C4H10N12O2 (Cc): theory against experiment

Volume
- experiment: 9.52 Å³/atom (296 K, diffraction)
- calculated, r²SCAN+rVV10: 8.96 Å³/atom